{"compound": "Zn7S2Se5", "space_group": "R3m, No. 160", "system": "uniaxial [0001] strain of +0.75%", "method": "Stillinger-Weber (force field)", "volume [Å³/atom]": 22.0}
{"compound": "chalcopyrite copper aluminum ditelluride", "method": "vdW-DF-C09", "volume [Å³/atom]": 27.8}
{"compound": "Al5P2As3", "space_group": "I-4m2", "system": "+2% uniaxial strain along [100]", "method": "MACE-MPA-0 (machine-learned potential)", "volume [Å³/atom]": 22.4}
{"compound": "rhombohedral perovskite BiAlO3", "system": "at 10 GPa", "method": "PET-OMat-S (machine-learned potential)", "volume [Å³/atom]": 10.7}
{"compound": "HfNbC2", "space_group": "P4/mmm, No. 123", "method": "r2SCAN", "volume [Å³/atom]": 11.8}
{"compound": "Cd2AsI", "space_group": "P-6m2, No. 187", "system": "at 1 GPa", "method": "PBEsol", "volume [Å³/atom]": 25.6}
{"compound": "PZT 50/50", "space_group": "P4mm, No. 99", "method": "PBE", "volume [Å³/atom]": 14.3}
{"compound": "SrLu2MnF10", "space_group": "I4/mmm, No. 139", "method": "PBE+U", "volume [Å³/atom]": 12.8}
{"compound": "In2NP", "space_group": "P-4m2, No. 115", "method": "LDA", "volume [Å³/atom]": 19.5}
{"compound": "wurtzite gallium phosphide", "space_group": "P6_3mc, No. 186", "system": "at 2 GPa", "method": "WC", "volume [Å³/atom]": 20.1, "measured": "GaP (F-43m) at ambient pressure: volume 20.24 Å³/atom (diffraction)"}
{"compound": "Si3Ge2Sn", "space_group": "P3m1, No. 156", "system": "uniaxial [1-100] strain of -1%", "method": "GFN1-xTB (tight binding)", "volume [Å³/atom]": 24.0}
{"compound": "Cd2ZnS2Se", "space_group": "P3m1, No. 156", "method": "SevenNet-0 (machine-learned potential)", "volume [Å³/atom]": 25.3}
{"compound": "half-Heusler lithium zinc arsenide", "space_group": "F-43m, No. 216", "method": "PBE", "volume [Å³/atom]": 17.8}
{"compound": "Hf3Zr4Sn", "space_group": "Pmm2", "system": "+4.5% uniaxial strain along [001]", "method": "MACE-MPA-0 (machine-learned potential)", "volume [Å³/atom]": 23.0}
{"compound": "B2 MgLa", "space_group": "Pm-3m", "method": "PET-OMat-S (machine-learned potential)", "volume [Å³/atom]": 31.3, "measured": "volume 31.29 Å³/atom (diffraction)"}
{"compound": "Pt3NiSi4", "space_group": "Pm, No. 6", "system": "(010)-plane biaxial strain: -2%", "method": "PBE", "volume [Å³/atom]": 14.3}
{"compound": "Na2Sb2O3S3", "space_group": "R3, No. 146", "method": "PBEsol", "volume [Å³/atom]": 18.5}
{"compound": "Pb4GeSeTe4", "space_group": "R3m, No. 160", "system": "(0001)-plane biaxial strain: -0.8%", "method": "MACE-MPA-0 (machine-learned potential)", "volume [Å³/atom]": 32.6}
{"compound": "HfTi2VO8", "space_group": "Pmmm, No. 47", "system": "uniaxial [001] strain of +1%", "method": "MACE-MPA-0 (machine-learned potential)", "volume [Å³/atom]": 11.2}
{"compound": "V2Se5", "space_group": "I4/mmm", "system": "at 4 GPa", "method": "r2SCAN", "volume [Å³/atom]": 31.3}
{"compound": "Pb2ZrSnO6", "space_group": "Amm2, No. 38", "method": "PBEsol", "volume [Å³/atom]": 14.1}
{"compound": "cubic indium phosphide", "space_group": "F-43m, No. 216", "method": "r2SCAN", "volume [Å³/atom]": 25.7, "measured": "volume 25.41 Å³/atom (diffraction)"}
{"compound": "SrHfN2", "space_group": "P4/nmm, No. 129", "system": "at 20 GPa", "method": "PBEsol", "volume [Å³/atom]": 14.4}
{"compound": "BiPb2TaO6", "space_group": "Fm-3m, No. 225", "method": "PBEsol", "volume [Å³/atom]": 15.4}